Simulation summary

[DFT-PBEsol] Y5AuSe4 in I4/m: average volume per atom = 23.5 Å³/atom
[PET-OMat-S (machine-learned potential)] monoclinic VNbTa₃ in C2/m: average volume per atom = 17.4 Å³/atom
[DFT-r2SCAN] In4SeS in Pm: average volume per atom = 25.8 Å³/atom
[PET-OMat-S (machine-learned potential)] InAlSe2 in R3m: average volume per atom = 23.9 Å³/atom
[PET-OMAD-S (machine-learned potential)] monoclinic WNb₆ in C2/m: average volume per atom = 17.3 Å³/atom
[DFT-PBEsol] orthorhombic NiFeHf₆ in Fmmm: average volume per atom = 18.1 Å³/atom
[SevenNet-l3i5+D3(BJ) (machine-learned potential)] InGa3Se4 in Cm: average volume per atom = 25.8 Å³/atom
[SOGGA] orthorhombic Ag₇ZnLa₂ in Amm2: average volume per atom = 21.2 Å³/atom
[r2SCAN+rVV10] LiYF4 in I41/a: average volume per atom = 11.7 Å³/atom; vs measured: volume = 11.93 Å³/atom (diffraction)
[DFT-PBEsol] Pd2Ag5 in C2/m: average volume per atom = 16.0 Å³/atom
[DFT-PBEsol] tetragonal PdSr₃Ba in I4mm: average volume per atom = 44.8 Å³/atom
[PET-OMAD-S+D3(BJ) (machine-learned potential)] trigonal ordered Na₀.₅Li₀.₅BeAs in P-3m1: average volume per atom = 15.7 Å³/atom